Calculated properties

* hexagonal LiMg3In2 [P-62m]: r²SCAN volume per atom 22.1 Å3/atom
* orthorhombic Li2AuAlP2 [Ibam]: r2SCAN+rVV10 volume per atom 16.6 Å3/atom
* Ca2Tl2N [P-3m1]: r2SCAN+rVV10 volume per atom 23.2 Å3/atom
* trigonal K2Ga2As2O7 [P-31c]: r2SCAN+rVV10 volume per atom 16.3 Å3/atom
* tetragonal CsAsO2 (cesium metaarsenite) [P-4]: r²SCAN volume per atom 25.7 Å3/atom
* rhombohedral MgPt4In4 [R-3m]: PBE volume per atom 19.2 Å3/atom
* zircon-type lutetium phosphate [I4_1/amd]: HSE06 volume per atom 11.6 Å3/atom; vs expt.: volume = 11.40 Å³/atom (diffraction)
* Nb2TeO7 [P21/c]: r2SCAN+D4 volume per atom 12.6 Å3/atom
* rhombohedral Li4Cr3MoO8 [R-3m]: r2SCAN+U volume per atom 9.1 Å3/atom
* monoclinic Lu2OBrCl5 [Cm]: r2SCAN+D4 volume per atom 27.2 Å3/atom
* monoclinic NaBeH3 [C2/m]: HSE06 volume per atom 12.2 Å3/atom
* LaNiBN [P4/nmm]: r2SCAN+rVV10 volume per atom 12.9 Å3/atom; vs expt.: volume = 13.29 Å³/atom (diffraction)
* tetragonal KBiTi2O6 [P4mm]: PBEsol volume per atom 12.4 Å3/atom
* orthorhombic LaLuAg2Te4 [Cmm2]: r2SCAN+rVV10 volume per atom 30.4 Å3/atom
* hexagonal TiCrP [P-62m]: r²SCAN volume per atom 12.7 Å3/atom; vs expt.: volume = 12.96 Å³/atom (diffraction)
* tetragonal Sr3Sc2O5I2 [I4/mmm]: r2SCAN+rVV10 volume per atom 19.6 Å3/atom
* tetragonal KNb2O5 [I4_1/amd]: r²SCAN volume per atom 12.5 Å3/atom
* ZnSe (zinc selenide): r2SCAN+rVV10 volume per atom 22.5 Å3/atom; vs expt.: volume = 22.76 Å³/atom (diffraction)
* MoAlB MAB phase [Cmcm]: r2SCAN+rVV10 volume per atom 11.5 Å3/atom; vs expt.: volume = 11.61 Å³/atom (diffraction)
* Y2HS2 [P4/nmm]: r2SCAN+rVV10 volume per atom 17.9 Å3/atom
* Ba2B6O9(OH)4 [P21]: r²SCAN volume per atom 9.9 Å3/atom; vs expt.: volume = 9.86 Å³/atom (296 K, diffraction)
* PdGeS [Pca21]: r2SCAN+rVV10 volume per atom 17.1 Å3/atom
* LuCuSi [P63/mmc]: r²SCAN volume per atom 17.4 Å3/atom; vs expt.: volume = 17.33 Å³/atom (diffraction)
* rhombohedral NaSnCl3 (sodium tin trichloride) [R3c]: r²SCAN volume per atom 30.2 Å3/atom
* rhombohedral CdSi(BO3)2 [R-3]: r²SCAN volume per atom 9.1 Å3/atom
* monoclinic Y2O2(C2O4) [C2/m]: r²SCAN volume per atom 12.0 Å3/atom
* orthorhombic AlHS2 [Pna2_1]: r²SCAN volume per atom 19.4 Å3/atom
* rhombohedral Ba2AgO2Cl [R-3m]: r2SCAN+rVV10 volume per atom 25.6 Å3/atom
* LuGaF6 [P42/mcm]: r²SCAN volume per atom 11.4 Å3/atom
* trigonal Ca3P2 (calcium phosphide) [P-3m1]: r²SCAN volume per atom 26.5 Å3/atom
* tetragonal LaBi2O4Cl [P4/mmm]: r2SCAN+rVV10 volume per atom 17.6 Å3/atom
* tetragonal Hg2SnF6 [I4/mmm]: r²SCAN volume per atom 14.8 Å3/atom